{"compound": "SrMg5Pd2", "space_group": "Immm", "method": "SevenNet-0 (machine-learned potential)", "bulk modulus B0 [GPa]": 46}
{"compound": "PtWV6", "space_group": "I4/mmm, tetragonal", "method": "MACE-MPA-0 (machine-learned potential)", "remark": "without LO-TO splitting", "maximum zone-center phonon frequency (no LO-TO splitting) [1/cm]": 281}
{"compound": "SnCeMg", "space_group": "I4/mmm, tetragonal", "method": "r²SCAN", "bulk modulus B0 [GPa]": 53}
{"compound": "ScLa3S", "space_group": "Pm-3m, cubic", "method": "M06-SX", "theoretical band-gap energy [eV]": 0.00}
{"compound": "CuCsC2", "space_group": "P4/mmm, tetragonal", "system": "using the RbCuC2 cell parameters", "method": "MACE-MPA-0 (machine-learned potential)", "frequency of the lowest Γ-point optical mode (negative values denote imaginary frequencies) [1/cm]": -51.42}
{"compound": "BiYNa2O4", "space_group": "P2/m, monoclinic", "system": "at 7.5 gigapascals", "method": "r²SCAN", "remark": "without LO-TO splitting", "maximum zone-center phonon frequency (no LO-TO splitting) [1/cm]": 510}
{"compound": "GaInO3", "space_group": "Cmc21, orthorhombic", "system": "[100] axis strained uniaxially by -1.5%", "method": "HSE06+D3(BJ)", "frequency of the lowest Γ-point optical mode (negative values denote imaginary frequencies) [1/cm]": 70.57}
{"compound": "Sn2SrTe3", "space_group": "P-3m1, trigonal", "method": "GGA-PBEsol", "elastic stiffness constant C13 [GPa]": 33.75, "elastic stiffness constant C33 [GPa]": 64.84, "elastic stiffness constant C44 [GPa]": 40.98, "isotropic Poisson ratio (VRH)": 0.254, "longitudinal sound velocity vl (polycrystalline) [km s⁻¹]": 3.588, "transverse elastic wave velocity in the polycrystal [km s⁻¹]": 2.061}
{"compound": "TiWSiN", "space_group": "Pmm2, orthorhombic", "method": "optB88-vdW", "ΔHf [eV atom⁻¹]": -0.53}
{"compound": "Ga2InAgLa", "space_group": "C2, monoclinic", "method": "OFR2", "density of states within about 0.4 eV of the Fermi energy [states/eV per atom]": 0.306}
{"compound": "Ga2MgSe4", "space_group": "R-3m, rhombohedral", "method": "r2SCAN+rVV10", "ΔHf [eV atom⁻¹]": -0.91}
{"compound": "Mo2WTa3", "space_group": "P4/mmm, tetragonal", "method": "GGA-PBEsol", "remark": "without LO-TO splitting", "maximum zone-center phonon frequency (no LO-TO splitting) [1/cm]": 233}
{"compound": "Cu2HfP2", "space_group": "P-3m1", "system": "at 4 GPa", "method": "r²SCAN", "(V − V0)/V0 [%]": -2.649}
{"compound": "FrBiBr6", "space_group": "R-3", "system": "+0.75% biaxial strain in the (11-20) plane", "method": "HSE", "theoretical band-gap energy [eV]": 1.21}
{"compound": "SnZn2GeP4", "space_group": "I-4, tetragonal", "method": "r²SCAN", "largest normal-mode wavenumber at the simulation cell's Brillouin-zone center [1/cm]": 374.7}
{"compound": "Pt3YP", "space_group": "P4mm, tetragonal", "system": "-1% equibiaxial strain in (001)", "method": "MS-PBEl", "density of states within about 0.2 eV of the Fermi energy [states/eV per atom]": 0.389, "strain energy per atom [meV per atom]": 3.296, "average in-plane stress (tensile positive) [GPa]": -3.199}
{"compound": "MoTi3Si2", "space_group": "P-3m1, trigonal", "method": "PET-OMat-S (machine-learned potential)", "atomic volume [Å3/atom]": 14.9}
{"compound": "CuHgCa2P2", "space_group": "P-6m2, hexagonal", "method": "r²SCAN", "remark": "without LO-TO splitting", "maximum zone-center phonon frequency (no LO-TO splitting) [1/cm]": 325}
{"compound": "ScAgPb", "space_group": "F-43m", "method": "LDA", "atomic volume [Å3/atom]": 22.3}
{"compound": "In2RuZr6", "space_group": "P-62m, hexagonal", "method": "SevenNet-l3i5 (machine-learned potential)", "remark": "without LO-TO splitting", "maximum zone-center phonon frequency (no LO-TO splitting) [1/cm]": 167}
{"compound": "Al3Pt2Pd", "space_group": "P4/mmm, tetragonal", "method": "r2SCAN+rVV10", "ΔHf [eV atom⁻¹]": -0.95}
{"compound": "MgHg5Se2Te4", "space_group": "P3m1, trigonal", "method": "MACE-MPA-0 (machine-learned potential)", "remark": "without LO-TO splitting", "maximum zone-center phonon frequency (no LO-TO splitting) [1/cm]": 245}
{"compound": "W3TaHf4Si4", "space_group": "I-42m, tetragonal", "system": "-2.25% equibiaxial strain in (001)", "method": "HSE", "strain energy per atom [meV per atom]": 24.32, "average in-plane stress (tensile positive) [GPa]": -10.75}
{"compound": "SrMg2PAs", "space_group": "Cm", "method": "r²SCAN", "direction-averaged optical dielectric constant": 7.123, "isotropically averaged refractive index n(λ → ∞)": 2.669}
{"compound": "LaHCl2", "space_group": "R3m, rhombohedral", "method": "PET-MAD-S 1.6+D3(BJ) (machine-learned potential)", "elastic stiffness constant C44 [GPa]": 7.44, "isotropic Poisson ratio (VRH)": 0.221}
{"compound": "IrKSe2", "space_group": "R3m, rhombohedral", "method": "GGA-PBEsol", "ΔHf [eV atom⁻¹]": -0.63}
{"compound": "CaO", "system": "at 8 gigapascals", "expt.": "CaO (Fm-3m) at ambient pressure: volume = 13.97 Å³/atom (293 K, diffraction)", "method": "LDA", "atomic volume [Å3/atom]": 12.3}
{"compound": "AlIn2BN4", "space_group": "I-4, tetragonal", "system": "[110] axis strained uniaxially by +2%", "method": "PBEsol+D3(BJ)", "strain energy per atom [meV per atom]": 3.381, "uniaxial stress (+ tensile, − compressive) [GPa]": 4.782}
{"compound": "CdSbS2Br", "space_group": "C2/m, monoclinic", "expt.": "volume = 24.56 Å³/atom (293 K, diffraction)", "method": "GGA-PBEsol", "atomic volume [Å3/atom]": 23.9}
{"compound": "Zr2Hf2S3Se5", "space_group": "P3m1, trigonal", "system": "(0001) biaxial strain, ε∥ = +3%, ε⊥ = 0", "method": "HISS", "theoretical min. direct gap [eV]": 2.332}
{"compound": "Ga2Zn3Pd3Ba3Si", "space_group": "Cm, monoclinic", "method": "LDA", "remark": "doubtful: it includes the strain energy of another functional's geometry", "ΔHf [eV atom⁻¹]": -0.49}
{"compound": "Cu2YP2", "space_group": "P-3m1, trigonal", "method": "r²SCAN", "ΔHf [eV atom⁻¹]": -0.85}